Simulation summary

formula; space group; method; volume per atom [Å3/atom]; lab value
hafnium tantalum silicide HfTa3Si2; Fmm2, orthorhombic; DFT-r2SCAN; 16.5; -
titanium niobium carbide Ti2Nb3C5; Immm, orthorhombic; DFT-r2SCAN; 10.8; -
Hg2CdTeSe2; Imm2, orthorhombic; r2SCAN+rVV10; 30.7; -
zeta′-Ag2Ga; -; DFT-r2SCAN; 16.8; -
SnS (tin monosulfide); Pnma, orthorhombic; HSE06+D3; 23.1; volume 24.54 Å³/atom (diffraction)
Ga2TeS; P3m1; rev-vdW-DF2; 31.7; -
titanium silver nitride Ti3AgN; Pm-3m, cubic; DFT-r2SCAN; 14.1; -
Pd4AgAl; C2/m; DFT-r2SCAN; 15.1; -
SrGaSn; P63/mmc; r2SCAN+rVV10; 27.9; volume 27.91 Å³/atom (diffraction)
palladium hafnium fluoride PdHfF6; R-3, rhombohedral; r2SCAN+rVV10; 14.1; -
ICl (iodine monochloride); P21/c, monoclinic; r2SCAN+rVV10; 33.5; volume 35.72 Å³/atom (diffraction)
MgZn2Te2Se; Cmc21, orthorhombic; r2SCAN+rVV10; 27.6; -
Mn-Sn compound Mn3Sn; Pm-3m, cubic; DFT-r2SCAN; 17.0; Mn3Sn (P63/mmc): volume 15.77 Å³/atom (diffraction)
scandium aluminum silicide Sc2AlSi; Amm2, orthorhombic; DFT-r2SCAN; 19.6; -
tetragonal spinel zinc germanate; -; DFT-HSE06; 10.4; Zn2GeO4 (R-3): volume 13.41 Å³/atom (diffraction)
Ca-Ni-Al compound CaNiAl2; Cmcm, orthorhombic; DFT-r2SCAN; 18.6; -
FeB2O4; P21/c; DFT-r2SCAN; 8.2; -
Ir-Bi compound IrBi2; P21/c, monoclinic; r2SCAN+rVV10; 24.7; -
Sr3Sc4O9; R3; DFT-PBEsol; 13.5; -
barium lead telluride BaPb3Te4; Cmmm, orthorhombic; r2SCAN+rVV10; 36.5; -
Cu24Al7Pb; Imm2; DFT-r2SCAN; 12.4; -
Li2NiMnTi2O8; C2/m, monoclinic; r2SCAN+U; 10.2; -
rutile-type tantalum dioxide; -; DFT-r2SCAN; 11.7; TaO2 (I41/a): volume 11.31 Å³/atom (diffraction)
zinc nickel vanadium oxide Zn15NiV16O48; P1, triclinic; r2SCAN+U; 10.6; -